| compound | space group | system | functional | remark | result | experiment |
|---|---|---|---|---|---|---|
| NaBeSb | P63/mmc | (11-20) surface, 8.3 Å film | TASK | - | VBM depth below vacuum 4.74 eV | - |
| CoCuAl | P21/m | - | HSE06 | doubtful: it includes the strain energy of another functional's geometry | enthalpy of formation -0.26 eV atom⁻¹ | - |
| SnSO5 | C2/c | - | PBEsol | - | average electron effective mass 0.64 mₑ | - |
| ordered PtSe₁.₅Te₀.₅ | Pm | 2D form, number of layers: 1 | HSE06+D3(BJ) | - | computed electronic band gap 1.45 eV | - |
| MnFeAs | P-62m | - | r2SCAN | - | volume 13.1 Å3/atom | volume 13.38 Å³/atom (diffraction) |
| Ti2Sn | P63/mmc | Au substituting for Sn, 1 in 12 | rMS-RPBEl | - | density of states N(E) averaged over approximately E_F ± 0.4 eV 0.937 states/eV per atom | - |
| Pd₂AuIn₂ | P4/mbm | - | r2SCAN | - | volume 18.3 Å3/atom | - |
| MgPt₂Ni | P4/mmm | - | r2SCAN | - | density of states N(E) averaged over approximately E_F ± 0.4 eV 0.628 states/eV per atom; spin polarization near E_F -42.21 %; largest on-site spin moment 0.890 μ_B | - |
| (100) V₅Ru₂ surface | C2/m | 9.3-Å-thick slab | BLYP | - | vacuum work function 3.09 eV | - |
| SrIrBN | P4/nmm | (100) surface, 9.4 Å film | HSE12 | doubtful: it includes the strain energy of another functional's geometry | surface energy per unit area 1.56 J/m2 | - |
| Co₃Al | Fm3̄m | - | PBEsol | - | net magnetic moment μ 0.99 μB/atom | - |
| BaPdAs | - | (11-20) film, about 9 Å thick | PBEsol | - | vacuum work function 3.33 eV | - |
| HgZn3S3Te | R3m | neutral S vacancy (site 3 of 3), 32-atom cell, from the pure elements | OFR2 | doubtful: it includes the strain energy of another functional's geometry | E_f 4.01 eV | - |
| (110) Ti₂Nb₂CN₃ surface | P4/mmm | 4.3-Å-thick slab | HISS | doubtful | vacuum work function 2.72 eV | - |
| Al₈N₇P | Cm | neutral nitrogen vacancy defect (site 6 of 7), 32-atom host supercell, chemical potentials taken from the elemental phases | LDA | doubtful: it includes the strain energy of another functional's geometry | E_f 4.77 eV | - |
| (101̄0) Mg₆Rh₂Pd surface | P3̄m1 | 7.8-Å-thick slab | HSE06 | - | computed electronic band gap 0.00 eV | - |
| (101) Ru₄FeGa₅ surface | P4/mmm | 11.7-Å-thick slab | r2SCAN | doubtful | vacuum work function 4.06 eV | - |
| Ta3V2C5 | C2/m | P substituting for C (next to 3 Ta and 3 V), 1 in 15 | r2SCAN | - | substitution energy E_sub 1.11 eV | - |
| (001) ScPtAl surface | Pnma | 15.0-Å-thick slab | SevenNet-l3i5 (machine-learned potential) | - | surface energy per unit area 1.25 J/m2 | - |
| Ca₈Zn₆CdIn | Cmmm | - | r2SCAN | - | mass density 3.839 g/cm³; average nearest-neighbor distance ⟨d_NN⟩ 3.191 angstrom; lattice parameter a 7.447 angstrom; unit-cell parameter b 14.89 angstrom; unit-cell parameter c 7.333 angstrom; mean nearest-neighbour (NN) distance of indium for a coordination number of 8 3.242 angstrom | - |
| ordered GaAs₀.₆₂₅Sb₀.₃₇₅ | P4̄ | sulfur incorporated on the arsenic sublattice (site 2 of 4), on 1 of 10 sublattice sites | r2SCAN | - | lattice parameter a 5.875 angstrom; unit-cell parameter c 11.60 angstrom; average of the 4 shortest interatomic distances from the doping site 2.515 angstrom; ΔV_atom/V_atom 0.428 % | - |
| (010) ordered Ga₁.₅Al₀.₅NAs surface | Cm | 7.1-Å-thick slab | PBEsol | - | surface energy per unit area 0.14 J/m2 | - |
| Ti₃InO | Cmcm | neutral indium vacancy defect, 30-atom host supercell, chemical potentials taken from the elemental phases | r2SCAN | - | E_f 2.57 eV | - |
| Cu₂FeSiS₄ | Pmn2₁ | boron incorporated on the silicon sublattice, on 1 of 4 sublattice sites | r2SCAN | doubtful: the moment doesn't fit the electron count, so bands are partly filled on this k-mesh | total magnetic moment per cell 16.75 μ_B; largest on-site spin moment 3.400 μ_B | - |
| Hf₂Sn₂PtSe₁₀ | - | arsenic incorporated on the selenium sublattice (site 3 of 10) in a sheet, x_As = 5% | r2SCAN | - | vacuum work function 5.79 eV | - |
| TaSi₂ | P3₂12 | lithium incorporated on the silicon sublattice, on 1 of 18 sublattice sites | r2SCAN | - | substitution energy E_sub 0.89 eV | - |
| Sc₄IrPd₃ | P4/mmm | lithium incorporated on the palladium sublattice (14-fold site), on 1 of 12 sublattice sites | PBEsol | - | density of states N(E) averaged over approximately E_F ± 0.4 eV 0.685 states/eV per atom | - |
| Sc3Ru2Ni | P4/mmm | - | PBEsol | - | bulk modulus B_0 142 GPa | - |
| Si₇C | I4̄2m | neutral interstitial carbon, Si-rich case, periodic cell with 32 atoms | WC | doubtful: it includes the strain energy of another functional's geometry | E_f 2.10 eV | - |
| Bi₂Si₃O₉ | P6₃/m | - | r2SCAN | - | enthalpy of formation -2.45 eV atom⁻¹ | - |
| La₃CoGaS₇ | P6₃ | - | r2SCAN | - | largest on-site spin moment 2.471 μ_B | - |
| Ge₇SbSi₁₆ | P3̄m1 | far configuration | r2SCAN | - | d_min(Sb–Sb) 4.625 angstrom | - |